{"compound": "AlNi", "space_group": "R-3m", "system": "using the AlCu cell parameters", "method": "AM05", "magnetic moment [μB per atom]": 0.00}
{"compound": "rock-salt ScAs", "space_group": "Fm-3m", "method": "PBEsol", "bulk modulus [GPa]": 93}
{"compound": "HfTa3O8", "space_group": "Cmmm", "method": "PBEsol", "volume [Å³ per atom]": 10.2}
{"compound": "vacancy-ordered double perovskite Cs2PtCl6", "experiment": "optical gap 2.16 eV (powder)", "method": "HSE06", "calculated smallest direct gap [eV]": 3.434}
{"compound": "ferroelectric LiNbO3", "experiment": "band gap 4.0 eV (approximate value)", "method": "PBEsol", "calculated band gap [eV]": 3.46}
{"compound": "Pb2SnTiO6", "space_group": "P4/mmm", "method": "PBE", "lowest optical phonon at the zone centre (negative if imaginary) [cm⁻¹]": -241.3}
{"compound": "ordered Zr0.5Ti0.5Se2", "space_group": "P-4m2", "system": "4.5 GPa", "method": "optB86b-vdW", "remark": "doubtful", "density of states within about 0.2 eV of the Fermi level [states/eV per atom]": 0.130}
{"compound": "Nb5N6", "space_group": "P63/mcm", "experiment": "a = 5.193, c = 10.38 Å (diffraction)", "method": "PBE", "density [g/cm³]": 7.409, "mean distance to the nearest neighbour [Å]": 2.156, "lattice constant a [Å]": 5.224, "lattice constant c [Å]": 10.40, "mean distance from the Nb site to its 6 nearest neighbours [Å]": 2.172}
{"compound": "ordered Sn0.5Ge0.5O2", "space_group": "C2/m", "method": "PBEsol", "volume [Å³ per atom]": 20.4}
{"compound": "PdSiAs", "space_group": "F-43m", "method": "PBEsol", "volume [Å³ per atom]": 17.4}
{"compound": "hcp Ag", "space_group": "P63/mmc", "system": "+1% uniaxial strain along [0001]", "method": "PBE", "remark": "without LO-TO splitting", "highest zone-center phonon [cm⁻¹]": 153}
{"compound": "ordered TiSi0.5Ge0.5", "space_group": "Immm", "method": "AM05", "formation energy [eV per atom]": -0.59}
{"compound": "ordered Hg0.5Zn0.5Se", "space_group": "R3m", "method": "Stillinger-Weber (force field)", "elastic constant C44 [GPa]": 17.48, "Poisson's ratio (Hill average)": 0.331, "longitudinal speed of sound in a polycrystal [km/s]": 3.572, "transverse speed of sound in a polycrystal [km/s]": 1.796, "elastic Debye temperature [K]": 204.3}
{"compound": "zinc-blende Si0.5Ge0.5", "system": "+5.4% [110]/[001] shear strain", "method": "PBE0", "calculated smallest direct gap [eV]": 2.674}
{"compound": "NbTeSe", "system": "2D sheet", "method": "PBE", "work function [eV]": 4.61}
{"compound": "GeSiO4", "space_group": "C2221", "method": "PBEsol", "longest distance from Si to its first shell of neighbours [Å]": 1.630}
{"compound": "HfNbTi2O8", "space_group": "Cmm2", "system": "-2% uniaxial strain along [100]", "method": "PBEsol", "longest distance from O to its first shell of neighbours [Å]": 2.066, "mean transverse strain [%]": 0.342}
{"compound": "ordered In0.25Ga0.75P", "space_group": "Cm", "method": "LDA", "hole mass (harmonic mean over directions) [m_e]": 0.184}
{"compound": "ordered AlAs0.5Sb0.5", "space_group": "R3m", "system": "(11-20) in-plane biaxial strain of -2%", "method": "PBE", "lowest optical phonon at the zone centre (negative if imaginary) [cm⁻¹]": 54.96}
{"compound": "Sr6GaAs5", "space_group": "P63/mcm", "method": "optB88-vdW", "hole mass (harmonic mean over directions) [m_e]": 0.877}
{"compound": "SiO2", "space_group": "P1", "system": "(001) in-plane biaxial strain of +1%", "experiment": "unstrained SiO2 (P1): volume 14.74 Å³/atom (diffraction)", "method": "non-SCC DFTB (tight binding)", "volume [Å³ per atom]": 16.3}
{"compound": "YInGa2O6", "space_group": "R3", "method": "MACE-MPA-0 (machine-learned potential)", "shear modulus (Hill average) [GPa]": 62.27, "Young's modulus (Hill average) [GPa]": 162.4, "elastic constant C11 [GPa]": 270.3, "elastic constant C12 [GPa]": 136.5, "elastic constant C13 [GPa]": 76.93, "elastic constant C33 [GPa]": 174.8}
{"compound": "Ga2InP3", "space_group": "P3m1", "system": "-2.25% biaxial strain parallel to (0001), zero out-of-plane strain", "method": "HSE06@PBE", "calculated smallest direct gap [eV]": 1.988}
{"compound": "HfSiGe2", "space_group": "P-4m2", "method": "PET-OMat-S (machine-learned potential)", "formation energy [eV per atom]": 0.36}